Simulation summary

PET-OMat-S (machine-learned potential) predicts that Au<sub>2</sub>HgIn (space group #187) (under 0.5 GPa pressure) has a volume of 23.6 Å³ per atom.
DFT-PBE gives Na<sub>2</sub>CO<sub>3</sub> (sodium carbonate) (space group #194) ((0001) plane strained biaxially by +3%) a volume of 13.1 Å³ per atom. Measurements on unstrained Na2CO3 (C2/m) find a volume of 11.56 Å³/atom (295 K, diffraction).
SevenNet-l3i5 (machine-learned potential) gives Ag4PdCoSn2 (space group Pm) a volume of 17.7 Å³ per atom.
DFT-r2SCAN predicts that TiSi (space group Cmmm) has a volume of 14.4 Å³ per atom.